DFT results

When the (11-20) surface of InAlN2 (space group P3m1) (9.8 Å film) is calculated with PBE, the calculated band gap is 1.08 eV. Measurements on Al0.5In0.5N (alloy, wurtzite, P63mc) find an optical gap of 2.56 eV (film, sputtered on sapphire, degenerate n-type 10^20-10^21 cm-3, Burstein-Moss shifted). We ran PBEsol on substitutional O on the N site in Zr$_3$CN (space group R3c) (on 1 of 6 sublattice sites) and found that its substitution energy is -1.94 eV. When a Ni$_2$AlAs(100) slab (space group Pmn2$_1$) (10.6 Å thick film) is calculated with LDA, the work function is 4.82 eV. When substitutional P on the S site in rhombohedral Cr$_2$S$_3$ (on 1 of 18 sublattice sites) is calculated with PET-OMat-S (machine-learned potential), the substitution energy is 1.21 eV. When c-Si is calculated with SevenNet-l3i5 (machine-learned potential), the longitudinal speed of sound in a polycrystal is 8.282 km/s, the transverse speed of sound in a polycrystal is 4.591 km/s and the elastic Debye temperature is 557.0 K. Experiment gives it a longitudinal speed of sound of 9.2 km/s, a transverse speed of sound of 5.41 km/s and a Debye temperature of 645 K (diamond, 300 K). We ran PBE+D3(BJ) on an ultrathin sheet of YGaSe$_3$ (space group P3m1) (2 monolayers) and found that its mean distance to the nearest neighbour is 2.539 Å, its height between the outermost atoms is 16.20 Å and its mean spacing of the layers is 9.595 Å. We ran PW91 on a neutral O interstitial defect in ordered Ge$_{0.5}$Si$_{2.5}$N$_4$ (space group I-4) (vs. pure elements, 28 atoms/cell) (remark: doubtful: it includes the strain energy of another functional's geometry) and found that its formation energy is 1.76 eV. We ran MACE-MPA-0+D3(BJ) (machine-learned potential) on ScYO3 (space group R32) and found that its bulk modulus is 154 GPa. When Hf$_3$TiC$_2$N$_2$ (space group P4mm) is calculated with vdW-DF-C09 (remark: doubtful: it includes the strain energy of another functional's geometry), the formation energy is -1.65 eV/atom. We ran MACE-MPA-0 (machine-learned potential) on CoPd$_2$Ni (space group Pmm2) and found that its shear modulus (Hill average) is 68.44 GPa, its Young's modulus (Hill average) is 182.4 GPa, its Poisson's ratio (Hill average) is 0.333, its longitudinal speed of sound in a polycrystal is 5.164 km/s, its transverse speed of sound in a polycrystal is 2.586 km/s and its elastic Debye temperature is 363.6 K. When a MnP-type ZrTe(001) slab (3.5 Å thick film) is calculated with PBEsol, the density of states within about 0.2 eV of the Fermi level is 1.809 states/eV per atom. We ran MACE-MPA-0 (machine-learned potential) on the (001) surface of Fe2Co3 (space group I4/mmm) (21.2 Å film) and found that its surface energy is 2.50 J/m2. We ran r2SCAN on substitutional Ta on the Zr site in ZrOsP (space group P-62m) (Ta doping level: 11.1%) and found that its lattice constant a is 6.393 Å, its lattice constant c is 3.908 Å, its mean distance from the doped site to its 15 nearest neighbours is 2.962 Å and its change in volume per atom is -0.231 %. We ran HSE06@PBE on the neutral Ga vacancy in ordered Ga$_{0.25}$Al$_{0.75}$N (space group Pm) (32 atoms per supercell) and found that its calculated widest gap near the Fermi level is 2.630 eV, its calculated gap between filled and empty levels is 0.826 eV, its net spin moment of the cell is 3 μB and its largest spin moment on one atom is 0.226 μB. Experimentally, Ga0.25Al0.75N (alloy, P63mc) has a band gap of 5.2 eV (film, doped, 295 K, photoluminescence). When a Zr$_2$Ni(101) slab (space group I4/mcm) (8.0 Å thick film) is calculated with PBEsol, the work function is 3.59 eV. When PdAu$_2$Cu$_3$Sn$_6$ (space group R3) is calculated with PET-MAD-S 1.6 (machine-learned potential), the elastic Debye temperature is 200.0 K. We ran r2SCAN on a LiIn(110) slab (space group Pm-3m) (9.4 Å thick film) and found that its surface energy is 0.44 J/m2. We ran LDA on a CsCl-type MgRh(110) slab (space group Pm-3m) (11.0 Å thick film) (remark: doubtful) and found that its density of states within about 0.2 eV of the Fermi level is 0.828 states/eV per atom. When a MnZnOS(11-20) slab (space group P3m1) (3.6 Å thick film) is calculated with PBE, the mean distance to the nearest neighbour is 2.004 Å, the distance between the film's outermost nuclei is 2.760 Å and the shortest distance between two atoms is 1.905 Å. When the (11-20) surface of SiC (space group P-6m2) (9.3 Å film) is calculated with PBE, the electron affinity is 4.30 eV. Experiment gives SiC (4H, P63mc) an electron affinity of 3.8 eV (approximate value). When the (001) surface of Te (space group Pm-3m) (16.0 Å film) is calculated with PBEsol, the work function is 4.65 eV. As measured, Te (hexagonal, P3121) has a work function of 4.95 eV. When the neutral In vacancy in InGa$_2$N$_3$ (space group I-4m2) (30 atoms per supercell) is calculated with HSE06@PBE (remark: doubtful), the calculated widest gap near the Fermi level is 0.492 eV. We ran PBE on Al2Ge2O7 (space group C2/c) and found that its volume is 11.9 Å³/atom. When it is measured, the volume is 11.39 Å³/atom (diffraction). We ran r2SCAN on Sb substituting for As (next to 1 Al and 3 Ga) in GaAl2As3 (space group P3m1) (1 in 12) and found that its lattice constant a is 4.042 Å, its lattice constant c is 9.884 Å, its mean distance from the doped site to its 4 nearest neighbours is 2.590 Å and its change in volume per atom is 2.098 %.